[PET-OMat-S (machine-learned potential)] NiPdIn₂ in #12: ΔH_f = -0.33 eV per atom
[HSE06@PBE] MgO: calculated lowest direct band-gap energy E_dir = 6.517 eV; vs lab value: band gap 7.8 eV (rock-salt, approximate)
[PBEsol] MnFe3Ni3Co in Pmm2, at 6 GPa: longest Co bond length in the first coordination shell = 2.807 Å, ΔV/V_0 = -3.108 %
[Stillinger-Weber (force field)] wurtzite CdTe: average volume per atom = 34.0 Å³ per atom; vs lab value: CdTe (F-43m): volume 34.01 Å³/atom (diffraction)
[HSE06] TaVSe5 in I4mm: largest single-site spin moment (m_max) = 1.371 μB
[HSE06] InAl2P3 in P3m1: calculated E_g = 1.97 eV
[PBEsol] Na₂SiMoO₆ in #146, constrained to the Na₂TiMoO₆ lattice (remark: doubtful): average nearest-neighbor distance = 1.960 Å, average distance from the Si site to its 3 nearest neighbors = 1.736 Å
[PBE] PbSrTi₂O₆ in #99, uniaxially strained by -3% along [110]: average volume per atom = 13.3 Å³ per atom